According to DFT-PBEsol, the manganese cobalt germanide MnCoGe [Pnma] has a room-temperature resistivity of 34.0 μΩ·cm.

According to r2SCAN + SOC, holes in Cs2LiAsO4 [Cmc21] (remark: The holes are so heavy that they may hop rather than move in bands, which the calculation assumes) has a maximum power factor divided by relaxation time at room temperature of 9.9 ×10¹⁰ W/(m K² s), a maximum power factor divided by relaxation time at 600 K of 11 ×10¹⁰ W/(m K² s) and a maximum power factor divided by relaxation time at 900 K of 11 ×10¹⁰ W/(m K² s).

At the DFT-r2SCAN level, BF$_3$Mg$_3$O$_3$ [P6$_3$/m] shows an energy above the ground-state hull of 0.0 meV/atom, an E$_{coh}$ per atom of 5.59 eV/atom and a ρ of 3.02 g/cm^3. As measured, it has a density of 2.96 g/cm³ (nocerine).

According to r2SCAN+rVV10, PdSe2 [P21/c] (at 300 K) has a κ$_{lat}$ (a axis) of 4.2 W/m-K, a κ$_L$,b of 12 W/m-K and a κ$_{ph}$ ∥ c of 19 W/m-K. In experiments on PdSe2 (Pbca), the thermal conductivity is 9.4 W/(m K) (nanostructure, 9.6 nm, in the basal plane, 295 K, suspended thermal bridge) and the thermal conductivity is 25.35 W/(m K) (nanostructure, 7.2 nm, in the basal plane, 295 K, micro-Raman thermometry).

According to HSE06 + SOC, the calcium phosphide CaP [P-62m] has an intrinsic Seebeck coefficient at 600 K with DOS scattering of -73 μV K⁻¹ and an intrinsic Seebeck coefficient at 900 K with DOS scattering of 43 μV K⁻¹.

According to DFT-HSE06, the hafnium tin oxide HfSnO$_4$ [I4$_1$md] has an ion-clamped dielectric constant of 4.00, a refractive index (RI) of 2.00, a refractive index anisotropy (Δn) of 0.105, a R (below E$_g$) of 0.111 and an optical polarizability of 8.85 Å³ per formula unit.

According to DFT-r2SCAN, FHoSe [Pnma] has an ion-clamped dielectric constant of 4.75, an ionic dielectric constant of 7.73, a refractive index (RI) of 2.18, a refractive index anisotropy (Δn) of 0.211, a R (below E$_g$) of 0.138 and an optical polarizability of 8.36 Å³ per formula unit.

At the r2SCAN + SOC level, hole transport in hexagonal erbium trihydride (remark: The undoped crystal's own electrons and holes change the coefficient by 10 μV/K or more up to 10¹⁹ per cm³ at 300 K, up to 10²⁰ at 600 K and up to 10²⁰ at 900 K, and the second set's often at heavier doping and lower temperature too. Those values hang on the gap, and on giving electrons and holes the same relaxation time. r2SCAN can close a real gap. In the DFT code and without spin-orbit coupling, HSE06 gives these bands a gap of 0.15 eV) shows a thermoelectric power at 600 K and a carrier density of 1e+18 cm⁻³ of 10 μV K⁻¹, a thermoelectric power at 600 K and a carrier density of 1e+19 cm⁻³ of 26 μV K⁻¹ and a thermoelectric power at 600 K and a carrier density of 1e+20 cm⁻³ of 80 μV K⁻¹.

According to r2SCAN + SOC, electron carriers in B$_6$O [R-3m] has a thermoelectric power at room temperature and a carrier density of 1e+18 cm⁻³ of -351 μV K⁻¹, a thermoelectric power at room temperature and a carrier density of 1e+19 cm⁻³ of -167 μV K⁻¹ and a thermoelectric power at room temperature and a carrier density of 1e+20 cm⁻³ of -46 μV K⁻¹.

At the r2SCAN + SOC level, electron carriers in Na$_2$O$_6$SnTe [P2$_1$/c] shows a thermoelectric power at 900 K and a carrier density of 1e+18 cm⁻³ of -546 μV K⁻¹, a thermoelectric power at 900 K and a carrier density of 1e+19 cm⁻³ of -349 μV K⁻¹ and a thermoelectric power at 900 K and a carrier density of 1e+20 cm⁻³ of -166 μV K⁻¹.

At the HSE06 + SOC level, electrons in Li2O [Fm-3m] shows a maximum power factor divided by relaxation time at room temperature of 9.5 ×10¹⁰ W/(m K² s), a maximum power factor divided by relaxation time at 600 K of 26 ×10¹⁰ W/(m K² s) and a maximum power factor divided by relaxation time at 900 K of 49 ×10¹⁰ W/(m K² s).

According to r2SCAN+U, 2H-CuFeO$_2$ [P6$_3$/mmc] (at a temperature of 600 K) has a frequency at 50% cumulative lattice thermal conductivity for 100 nm grains of 111 cm^-1 and a frequency at 90% cumulative lattice thermal conductivity for 100 nm grains of 271 cm^-1.